First-principles data

| Crystal | Space group | Case | observed | Method | Remark | Result |
|---|---|---|---|---|---|---|
| α-PbO2-type GeO2 | - | under biaxial strain of -0.75% in the (001) plane | unstrained GeO2 (rutile, P42/mnm): band gap 4.6 eV (single crystal, spectroscopic ellipsometry) | hybrid DFT (HSE06) | - | theoretical bandgap 4.14 eV |
| tetragonal Co5Ni | P4/mmm | at the lattice parameters of Rh5Ni | - | DFT (r2SCAN) | - | lowest q = 0 optical phonon frequency ν_opt (minus sign if imaginary) 90.82 1/cm |
| hexagonal MgAu6In | P-6m2 | - | - | DFT (r2SCAN) | doubtful | near-Fermi-level density of states (DOS, window half-width ≈ 0.2 eV) 0.287 states/eV per atom |
| tetragonal MgCuZnCdSe4 | I-4 | at a pressure of 4 GPa | - | DFT-PBEsol | - | cell volume per atom 22.5 Å^3/atom |
| CdZnSSe | P3m1 | -1.6% biaxial strain in the (0001) plane | - | DFT (r2SCAN) | without LO-TO splitting | highest optical phonon frequency at Γ 336 1/cm |
| α-PbO2-type SnO2 | - | applied [010]–[100] shear of +5.4% | SnO2 (Pbcn): band gap 3.74 eV (film, optical transmission) | rev-vdW-DF2 | - | theoretical bandgap 0.70 eV |
| WTi3C4 | Amm2 | - | - | hybrid DFT (HSE06) | without LO-TO splitting | highest optical phonon frequency at Γ 784 1/cm |
| rhombohedral AgTlSe2 | R-3m | - | - | WC | - | near-Fermi-level density of states (DOS, window half-width ≈ 0.2 eV) 0.634 states/eV per atom; average Fermi velocity 5.595 10⁵ m/s |
| trigonal Ir2Al2Ge | P-3m1 | - | - | hybrid DFT (HSE06) | - | theoretical bandgap 0.00 eV |
| tetragonal AuAgIn4 | P4/mmm | - | - | DFT (r2SCAN) | without LO-TO splitting | highest optical phonon frequency at Γ 147 1/cm |
| tetragonal Cs2SeF2Cl4 | I4/mmm | +2.25% strain along the [110] axis, no transverse cell relaxation | - | hybrid DFT (HSE06) | - | theoretical bandgap 3.60 eV |
| rhombohedral VB3 | R-3m | - | - | DFT (r2SCAN) | - | near-Fermi-level density of states (DOS, window half-width ≈ 0.2 eV) 0.344 states/eV per atom; arithmetic mean of the Voigt and Reuss shear moduli 160.5 GPa; E_Hill 390.6 GPa; single-crystal elastic constant C11 578.0 GPa; single-crystal elastic constant C12 103.5 GPa; single-crystal elastic constant C13 182.8 GPa |
| orthorhombic Ag4Cd | Immm | at the lattice parameters of Ag4Zn | - | hybrid DFT (HSE06) | - | theoretical bandgap 0.00 eV |
| gamma′-Ni3Al | Pm-3m | - | - | hybrid DFT (HSE06) | - | lowest q = 0 optical phonon frequency ν_opt (minus sign if imaginary) 214.8 1/cm |
| tetragonal Zr2MoPd | P4/mmm | - | - | PET-MAD-S 1.6 (machine-learned potential) | - | bulk modulus K 120 GPa |
| triclinic Al2Sn2Si2O11 | P-1 | - | - | SCAN+rVV10 | - | theoretical bandgap 2.36 eV |
| CaHgF4 | P4/mmm | - | - | DFT-PBEsol | - | bulk modulus K 93 GPa |
| rhombohedral In2Ga3As2Sb3 | R3m | under biaxial strain of +1% in the (10-10) plane | - | PET-OMAD-S (machine-learned potential) | - | lowest q = 0 optical phonon frequency ν_opt (minus sign if imaginary) 28.36 1/cm |
| triclinic ZrTiSe4 | P-1 | - | - | DFT-PBEsol | doubtful: the cell and its end members may not have kept one structure | mixing energy relative to ZrSe2 and TiSe2 in the P21/m structure 5.974 meV/atom |
| triclinic BaCaGe4O10 | P1 | - | - | r2SCAN+D3(BJ) | - | conduction-band effective mass 0.34 m₀ |
| hexagonal Sc2PBi | P63/mmc | at a pressure of 1.5 GPa | - | vdW-DF3-opt1 | - | cell volume per atom 21.4 Å^3/atom |
| monoclinic I2BrF | C2/m | - | - | r2SCAN+D3(BJ) | - | average nearest-neighbor distance around Br (CN = 2) 2.664 Å; average nearest-neighbor distance around F (CN = 2) 2.209 Å |
| monoclinic Sc4Ga5Si3 | Cm | - | - | HISS | doubtful: the cell and its end members may not have kept one structure | mixing energy relative to ScSi2 and ScGa2 in the Cmcm structure 46.85 meV/atom |
| hexagonal TiS | P63/mmc | - | volume 15.18 Å³/atom (diffraction) | hybrid DFT (HSE06) | - | cell volume per atom 14.4 Å^3/atom |